Calculated properties

YAlN2 [P4/mmm] by DFT (PBEsol) -> c13 101.1 GPa, c33 365.0 GPa, c44 147.6 GPa
CdPb5O6, two-dimensional (2D) nanosheet, -0.5% uniaxial strain in its plane, at right angles to a shortest lattice vector by HSE06@PBE -> theoretical band gap 3.26 eV
TaCo2 [Fd-3m] by DFT-LDA -> magnetic moment 0.06 μB/atom
potassium bromide [Pm-3m] by optB86b-vdW -> volume 30.7 Å³ per atom; vs experiment: KBr (Fm-3m): volume 35.94 Å³/atom (diffraction)